Within B1WC, PrBr<sub>3</sub> (space group No. 63) is found to have a calculated band-gap energy of 2.36 eV.
Within HSE12s, UAuAs<sub>2</sub> (space group No. 129) is found to have a calculated band-gap energy of 0.00 eV.
Within DFT-HSE06, HfTi<sub>2</sub>Cr<sub>2</sub>N<sub>5</sub> (space group No. 160) (R3m-type order, 20% pairs of dissimilar atoms) is found to have a calculated band-gap energy of 0.00 eV.
C12H12S4 (space group P21/c) (at 3 GPa) was studied in rVV10, where its calculated band-gap energy equals 1.07 eV.
Within MN12-SX, Ba<sub>2</sub>MgMoO<sub>6</sub> (space group No. 123) (P4/mmm-type order, 67% pairs of dissimilar atoms) is found to have a calculated band-gap energy of 2.05 eV. In experiments on Ba2MgMoO6 (Fm-3m), the band gap is 2.7 eV (powder, diffuse reflectance).
Within DFT-HSE06, In2ZrBr6 (space group R-3) is found to have a calculated band-gap energy of 2.88 eV.
AgHg<sub>2</sub>GaSe<sub>3</sub>S (space group No. 8) was studied in evGW0@r²SCAN, where its calculated band-gap energy equals 0.47 eV.
Within DFT-HSE06, Cu2ZnGeSTe3 (space group Aem2) is found to have a calculated band-gap energy of 0.24 eV.
Within DFT-PBEsol, Ga4AlSb5 (space group Cm) (-0.8% biaxial strain in the (11-20) plane) is found to have a calculated band-gap energy of 0.15 eV. Experimentally, Al0.2Ga0.8Sb (alloy, F-43m) has a band gap of 0.94 eV (300 K, cast ingot, p-type 8.6e17 to 2.8e18 cm-3, optical).
Within DFT-PBEsol, SnCd<sub>2</sub>S<sub>2</sub>Se (space group No. 107) ((110)-plane biaxial strain: +1.5%, cell clamped out of plane) is found to have a calculated band-gap energy of 0.00 eV.
Cr<sub>3</sub>Cu (space group No. 65) was studied in AM05, where its calculated band-gap energy equals 0.00 eV.
Within DFT (LDA), TiTaRe<sub>4</sub> (space group No. 216) is found to have a calculated band-gap energy of 0.00 eV.
Cd2HgO3 (space group C2/m) (on the lattice of Mg2HgO3) was studied in DFT-r2SCAN, where its calculated band-gap energy equals 0.00 eV.
Within r²SCAN-L, TiAlN<sub>2</sub> (space group No. 51) is found to have a calculated band-gap energy of 0.00 eV.
Within r²SCAN+SOC, Ir<sub>8</sub>AgAu (space group No. 10) is found to have a calculated band-gap energy of 0.00 eV.
LaBiGeN2O2 (space group P3m1) (with the lattice vectors of LaLuGeN2O2) was studied in B3PW91, where its calculated band-gap energy equals 2.14 eV.